{"compound": "rhombohedral Na2SrGeS4", "space_group": "R3c, no. 161", "system": "geometry: r2SCAN", "method": "r2SCAN0", "calculated least direct gap [eV]": 4.80, "experiment": "band gap 3.8 eV (powder, optical absorption edge)"}
{"compound": "tetragonal Tl6SI4", "space_group": "P4/mnc, no. 128", "method": "rev-vdW-DF2", "calculated least direct gap [eV]": 1.51, "experiment": "band gap 2.04 eV"}
{"compound": "orthorhombic Cs2CdGe3Se8", "space_group": "P2_12_12_1, no. 19", "method": "HSE06", "calculated least direct gap [eV]": 2.65, "experiment": "band gap 2.49 eV (orthorhombic)"}
{"compound": "BaGa2Si2O8", "space_group": "C2/c", "method": "r2SCAN+D4", "calculated least direct gap [eV]": 4.86}